chalcopyrite zinc tin arsenide (-0.5% biaxial strain parallel to (001)) was studied in DFT-LDA, where its volume equals 24.2 Å³ per atom. When unstrained ZnSnAs2 (I-42d) is measured, the volume is 25.04 Å³/atom (diffraction).

Within HSE06 hybrid DFT, rhombohedral Ga₃AlAs₂Sb₂ in R3m (-1% [11̄00] uniaxial strain) is found to have a theoretical band gap of 0.21 eV.

orthorhombic intermetallic YCoAl₂ in Cmcm (using the YCoIn₂ cell parameters) was studied in r2SCAN meta-GGA, where its density of states within about 0.2 eV of the Fermi level equals 0.655 states/eV per atom.

monoclinic AlInGa₂N₂As₂ in Pm (+4.5% biaxial strain parallel to (001), zero out-of-plane strain) was studied in r2SCAN+SOC, where its energy relative to the unstrained cell equals 51.90 meV/atom and its mean in-plane stress, positive in tension equals 9.693 GPa.

cubic CS₂ (carbon disulfide) in Pa3̄ was studied in rev-vdW-DF2, where its theoretical smallest direct gap equals 3.102 eV.

Within r2SCAN meta-GGA, tetragonal CsZnTlF₄ (cesium zinc thallium fluoride) in I4mm is found to have a lowest optical phonon at the zone centre (negative if imaginary) of 36.41 cm⁻¹, a mean electronic relative permittivity of 2.776, a long-wavelength refractive index (mean over directions) of 1.666 and a birefringence (extraordinary less ordinary index) of -0.039.

WC-type niobium nitride was studied in DFT-LDA, where its volume equals 10.7 Å³ per atom. When it is measured, the volume is 10.44 Å³/atom (diffraction).

Within DFT-LDA, tetragonal intermetallic Sc₃Zn₂Cd in P4/mmm is found to have a density of states within about 0.2 eV of the Fermi level of 1.030 states/eV per atom.

monoclinic KRbCdZn₂Se₄ in Cm (using the KRbMgZn₂Se₄ cell parameters) was studied in HSE06 hybrid DFT, where its theoretical smallest direct gap equals 2.339 eV.

Within HSE06 hybrid DFT, rhombohedral Mg₅ZnO₆ (magnesium zinc oxide) in R32 (+1% biaxial strain parallel to (0001)) is found to have a theoretical smallest direct gap of 4.332 eV.

Zr3PdZn2 in P4mm was studied in MACE-MPA-0 (machine-learned potential) (remark: without LO-TO splitting), where its highest zone-center phonon equals 187 cm⁻¹.

Within PET-OMat-S (machine-learned potential), monoclinic intermetallic MgYNi₂Ga₂ in C2/m is found to have a volume of 16.8 Å³ per atom.

Within PBEsol+DMFT, tetragonal intermetallic ZrTiCuIn in P4mm is found to have a largest lasting moment of a d shell in the paramagnet of 0.372 μB, a largest instantaneous moment of a d shell of 1.712 μB and a mass enhancement of the quasiparticles of 1.216.

CrN in I4/mmm was studied in PBEsol+SOC, where its density of states within about 0.4 eV of the Fermi level equals 0.797 states/eV per atom, its largest spin moment on one atom equals 2.127 μB and its largest orbital moment on one atom, in size equals 0.031 μB. Experiment gives CrN (orthorhombic, Pnma) an ordered moment of 2.4 μB (for Cr).

trigonal La₂SeSHF in P3m1 (superlattice period 1 + 1) was studied in DFT-LDA, where its electron effective mass equals 0.41 electron masses.

SrIn2Se4 in I422 was studied in PBEsol+SOC (remark: doubtful: it includes the strain energy of another functional's geometry), where its formation energy equals -0.94 eV per atom.

tetragonal intermetallic Mg₂Zr₂Zn in I4/mmm was studied in r2SCAN meta-GGA, where its formation energy equals -0.11 eV per atom.

tetragonal intermetallic MgSc₃Pt₂ in P4/mmm was studied in PET-MAD-S 1.6 (machine-learned potential), where its volume equals 19.3 Å³ per atom.

Within DFT-LDA, HfSi2GeSe8 in Cmm2 (remark: doubtful: it includes the strain energy of another functional's geometry) is found to have a formation energy of -0.30 eV per atom.

chalcopyrite silver gallium selenide in I4̄2d was studied in PBE0, where its theoretical band gap equals 2.02 eV. When it is measured, the band gap is 1.83 eV.

orthorhombic HfVB₂ (hafnium vanadium boride) in Amm2 was studied in rSCAN (remark: doubtful: it includes the strain energy of another functional's geometry), where its formation energy equals -0.78 eV per atom.

Ti2Si in P63/mmc was studied in DFT (PBEsol), where its formation energy equals -0.70 eV per atom.

cubic Ca₆ZrSe₈ (calcium zirconium selenide) in Fm3̄m (-2.4% biaxial strain parallel to (111)) was studied in HISS, where its theoretical smallest direct gap equals 2.766 eV.

cubic GaAl₃N₄ (gallium aluminum nitride) in P4̄3m (+1.5% biaxial strain parallel to (111), zero out-of-plane strain) was studied in r2SCAN-L, where its energy relative to the unstrained cell equals 7.132 meV/atom and its mean in-plane stress, positive in tension equals 7.419 GPa.

tetragonal intermetallic Co₂NiIn₃ in P4/mmm was studied in PET-OMat-S (machine-learned potential), where its highest zone-centre vibration of the computed cell equals 202.1 cm⁻¹.

Within DFT (PBEsol), orthorhombic CdHg₄Se₃Te₂ in Imm2 is found to have a bulk modulus of 47 GPa.

cubic Au₃N (gold(I) nitride) in Pm3̄m was studied in DFT (PBEsol), where its theoretical band gap equals 0.22 eV.

tetragonal intermetallic Au₄Ag in I4/mmm was studied in DFT-LDA, where its volume equals 16.7 Å³ per atom.

orthorhombic Ge₇Si₃ in Imm2 was studied in N12-SX, where its theoretical smallest direct gap equals 1.108 eV.

Within r2SCAN-L, tetragonal Mo₂Si (molybdenum silicide) in I4/mmm is found to have a volume of 14.6 Å³ per atom.

Within vdW-DF-cx, AlB2-type yttrium disilicide (strained +1.2% in shear between [0001] and [11̄00]) is found to have a lowest optical phonon at the zone centre (negative if imaginary) of 120.7 cm⁻¹.

Within HSE06 hybrid DFT, trigonal Sn₂GeSSe₅ in P3m1 is found to have a theoretical band gap of 0.58 eV.